{"compound": "trigonal AlGa₄InSb₆", "space_group": "#156", "method": "r2SCANh", "computed direct band gap [eV]": 0.599}
{"compound": "monoclinic CoRuB₂", "space_group": "#11", "method": "revTPSS", "computed E_gap [eV]": 0.00}
{"compound": "orthorhombic Na₂GeO₃", "space_group": "#36", "system": "at 10 GPa", "method": "r²SCAN", "largest Ge–ligand distance in the first coordination shell [angstrom]": 1.815, "volume change [%]": -11.77}
{"compound": "trigonal Pb₃S₂Se", "space_group": "#164", "method": "SevenNet-0 (machine-learned potential)", "volume per atom [Å^3/atom]": 28.1}
{"compound": "rhombohedral Ge₂BiGaTe₅", "space_group": "#160", "system": "lattice fixed to that of Ge₂BiSbTe₅", "method": "LDA", "mean density of states in a window of roughly ±0.2 eV centred on E_F [states/eV per atom]": 0.320}
{"compound": "rhombohedral MoRu", "space_group": "#166", "method": "PBE", "crystallographic density D_x [g/cc]": 11.03, "mean NN distance [angstrom]": 2.755, "unit-cell parameter a [angstrom]": 2.761, "lattice constant c [angstrom]": 13.48, "mean distance between the ruthenium site and the 12 closest atoms [angstrom]": 2.758}
{"compound": "Ga4Al2P3As3", "space_group": "P-4m2", "method": "HSE06@PBE", "computed direct band gap [eV]": 1.939}
{"compound": "CuPt-ordered In₀.₅Al₀.₅P", "system": "biaxial ε_∥ = -2.4%, (0001) plane", "method": "HSE06@PBE", "computed E_gap [eV]": 1.78, "experimental value": "In0.5Al0.5P (zincblende random alloy, F-43m): smallest direct gap 2.6 eV (film, low-temperature optical absorption)"}
{"compound": "tetragonal Sc₂CdTe₄", "space_group": "#82", "system": "-1.5% axial strain in the [001] direction", "method": "PBE", "computed E_gap [eV]": 1.41}
{"compound": "ZnCaCl₄", "system": "nanosheet", "method": "PBE", "mean NN distance [angstrom]": 2.545, "out-of-plane distance between the outermost atoms [angstrom]": 2.816, "unit-cell parameter a [angstrom]": 3.860, "unit-cell edge length b [angstrom]": 6.668, "mean distance between the zinc site and the 6 closest atoms [angstrom]": 2.535}
{"compound": "hexagonal SnSbF", "space_group": "#187", "system": "at 2 GPa", "method": "LDA (VWN)", "mean density of states in a window of roughly ±0.2 eV centred on E_F [states/eV per atom]": 0.468, "avg. Fermi velocity v_F [10⁵ m/s]": 7.067}
{"compound": "CdSiO3", "space_group": "Imm2", "method": "PBEsol", "E_form [eV per atom]": -2.00, "experimental value": "CdSiO3 (monoclinic, P21/c): formation enthalpy -1189 kJ/mol (298 K)"}
{"compound": "orthorhombic Pb₂Cs₂Cl₃IBr₂", "space_group": "#25", "system": "biaxial ε_∥ = +1%, (001) plane", "method": "PET-MAD-S 1.6 (machine-learned potential)", "E_strained − E_unstrained [meV/atom]": 1.098, "average in-plane stress (tensile positive) [GPa]": 0.429}
{"compound": "NiO", "system": "sheet", "method": "PBEsol", "E_vac − E_F [eV]": 4.98}
{"compound": "tetragonal Ni₃PtGe₂Si₂", "space_group": "#99", "system": "biaxial ε_∥ = -1%, (001) plane", "method": "PBE", "mean density of states in a window of roughly ±0.2 eV centred on E_F [states/eV per atom]": 0.322, "E_strained − E_unstrained [meV/atom]": 2.018, "average in-plane stress (tensile positive) [GPa]": -2.451}
{"compound": "rhombohedral TaLi₇O₆", "space_group": "#146", "system": "-0.5% axial strain in the [0001] direction", "method": "LDA", "unit-cell parameter a [angstrom]": 5.453, "lattice constant c [angstrom]": 14.34, "crystallographic density D_x [g/cc]": 4.392, "mean NN distance [angstrom]": 1.886, "distance from oxygen to the closest atom in its first coordination shell [angstrom]": 1.827, "largest O–ligand distance in the first coordination shell [angstrom]": 2.048}
{"compound": "trigonal SnHf₃S₈", "space_group": "#164", "system": "biaxial ε_∥ = +3%, (0001) plane", "method": "PBE0@PBE", "computed direct band gap [eV]": 3.383}
{"compound": "BiSbSeTe2", "space_group": "R3m", "method": "PBE+D3(BJ)", "elastic stiffness coefficient c44 [GPa]": 31.71}
{"compound": "orthorhombic AgTa", "space_group": "#65", "method": "r²SCAN", "E_form [eV per atom]": 0.38}
{"compound": "trigonal Al₄TeSe₂S", "space_group": "#156", "system": "lattice fixed to that of Ga₄TeSe₂S", "method": "PBE+D3", "hole effective mass (harmonic mean over directions) [mₑ]": 0.353}
{"compound": "trigonal Sn₃VS₇Se", "space_group": "#156", "method": "rev-vdW-DF2", "volume per atom [Å^3/atom]": 22.2}
{"compound": "WMoO6", "space_group": "P4/n", "method": "PET-OMat-S (machine-learned potential)", "volume per atom [Å^3/atom]": 14.1}
{"compound": "tetragonal Al₂Y₃", "space_group": "#136", "system": "uniaxially strained by +2.4% along [001], zero transverse strain", "method": "SevenNet-l3i5 (machine-learned potential)", "remark": "doubtful: this method may have relaxed the cell to another structure than the given one", "E_strained − E_unstrained [meV/atom]": 0.603, "σ_uniaxial (tensile > 0) [GPa]": -0.150}
{"compound": "SrPbGe2O6", "space_group": "P4/mmm", "system": "+0.75% uniaxial strain along [001]", "method": "r²SCAN", "E_strained − E_unstrained [meV/atom]": 0.452, "σ_uniaxial (tensile > 0) [GPa]": 1.900}